Calculations on YbAs (ytterbium arsenide) (No. 225) with PBE0 yield a m_spin(Yb) of 0.00 Bohr magnetons. As measured, YbAs (Fm-3m) has an ordered moment of 0.85 μB (for Yb).
Calculations on K6Yb3P5S20 (No. 15) with PBEsol yield a m_spin(Yb) of 0.60 Bohr magnetons.
With r²SCAN+D3, we obtain for BaYb2CuO5 (No. 62) a m_spin(Yb) of 0.93 Bohr magnetons and a m_spin(Cu) of 0.60 Bohr magnetons.
With vdW-DF2, we obtain for YbP (ytterbium phosphide) (No. 225) a m_spin(Yb) of 0.00 Bohr magnetons. As measured, it has an ordered moment of 0.79 μB (for Yb).
With AM05, we obtain for YbVO4 (ytterbium orthovanadate) (No. 141) a m_spin(Yb) of 0.81 Bohr magnetons.
Calculations on YbAgGe (P-62m) with r²SCAN+rVV10 yield a m_spin(Yb) of 0.38 Bohr magnetons. In experiments on YbAgGe (P-62m), the ordered moment is 1.62 μB (for Yb, neutron diffraction).
Calculations on NaYbP2S6 (No. 2) with r²SCAN+D4 yield a m_spin(Yb) of 0.68 Bohr magnetons.
Calculations on Yb2CdS4 (Fd-3m) with revPBE yield a m_spin(Yb) of 0.49 Bohr magnetons.
With r²SCAN, we obtain for monoclinic double perovskite Sr2YbNbO6 a m_spin(Yb) of 0.94 Bohr magnetons.
With RPBE, we obtain for KYbSiS4 (P21) a m_spin(Yb) of 0.54 Bohr magnetons.
With LAK, we obtain for NaYbS2 (No. 166) a m_spin(Yb) of 0.83 Bohr magnetons.
With vdW-DF3-opt2, we obtain for KYbW2O8 (potassium ytterbium tungstate) (No. 15) a m_spin(Yb) of 0.83 Bohr magnetons.
With vdW-DF-cx, we obtain for zircon-type ytterbium phosphate a m_spin(Yb) of 0.81 Bohr magnetons.